At the GGA-PBEsol level, tetragonal Ti2PdSi2(100) surface (P4/mbm) (6.2 Å thick) shows an E_vac − EF of 3.85 eV.

At the r²SCAN level, rocksaline MgMoN2(11-20) surface (7.2 Å thick) shows a surface energy of 3.34 J/m2.

According to PBEsol+D3(BJ), monoclinic AgCdInSe3(010) surface (Cm) (6.4 Å thick) (remark: doubtful: it includes the strain energy of another functional's geometry) has a surface energy of 0.62 J/m2.

At the r²SCAN level, rhombohedral Co4Pd(11-20) surface (R-3m) (6.3 Å thick) shows a N(E) within ~0.2 eV of EF of 0.803 states/eV per atom, a spin polarization ratio near the Fermi energy of -65.17 % and a maximum spin magnetic moment on a single atom of 2.136 μB.

At the PET-OMat-S (machine-learned potential) level, magnesium replacing calcium (next to 12 Au and 2 Ca) in hexagonal Ca2Au3Bi (P6/mmm) (1 out of 12) shows a ΔE_sub of 1.66 eV.

According to r²SCAN, phosphorus replacing germanium in monoclinic ordered Ge0.125Si0.875 (C2/m) (1 out of 6) (remark: doubtful) has a ΔE_sub of 0.35 eV.

According to GGA-PBEsol, rhombohedral Y4AuCu2Zn(10-10) surface (R-3m) (4.3 Å thick) has a surface energy of 1.27 J/m2.

According to DSH, Ni substituting for V in YVO4 (I41/amd) (1 in 8) (remark: doubtful: the run may have ended in a false, metastable or unconverged electronic or spin state) has a calculated widest DOS gap near the Fermi level EF of 3.092 eV, a calculated HOMO-LUMO gap of 3.030 eV, a total magnetic moment per cell of 1 μB and a maximum spin magnetic moment on a single atom of 2.201 μB. Measurements on undoped YVO4 (zircon, I41/amd) find a band gap of 3.8 eV (single crystal, optical absorption and reflectance).